First-principles data

PET-OMAD-S+D3(BJ) (machine-learned potential) run on MoW3S8 (molybdenum tungsten sulfide) (Imm2, No. 44), +1.2% uniaxial strain parallel to [001] finished: volume = 16.6 Å³/atom
PBE+D3(BJ) run on HfPtSe4 (hafnium platinum selenide) (P2/m, No. 10) finished: volume = 22.4 Å³/atom
PBEsol run on CoNi4Si10 (cobalt nickel silicide) (R-3m, No. 166), -1% uniaxial strain parallel to [0001] finished: volume = 12.8 Å³/atom
r²SCAN run on AlF3 (Pm-3m) finished: volume = 11.6 Å³/atom; vs measured: AlF3 (R-3c): volume 10.92 Å³/atom (diffraction)
LDA run on WGeSi (Cm, No. 8) finished: volume = 14.0 Å³/atom
PBEsol run on CsHgBr3 (cesium mercury bromide) (Pm-3m, No. 221) finished: volume = 34.1 Å³/atom; vs measured: volume 38.42 Å³/atom (diffraction)
PBE+D3(BJ) run on Fe4S3Te (P4mm, No. 99) finished: volume = 16.6 Å³/atom
GFN1-xTB (tight binding) run on HfSi5N8 (I-4, No. 82) finished: volume = 11.0 Å³/atom
PBE run on intermetallic LiCu3 (I4/mmm, No. 139), ε_biax = -1% in the (110) plane finished: volume = 12.1 Å³/atom
PBE run on SnSiGeO6 (P1, No. 1), ε_biax = -1.5% in the (001) plane finished: volume = 14.9 Å³/atom
PBEsol run on intermetallic Ag2HgBi (F-43m, No. 216) finished: volume = 21.6 Å³/atom
MACE-MPA-0 (machine-learned potential) run on Mn2P2O7 (P21/c), -1.6% biaxial strain in the (001) plane (remark: not the ground state) finished: volume = 11.8 Å³/atom; vs measured: unstrained Mn2P2O7 (C2/m): volume 11.45 Å³/atom (diffraction)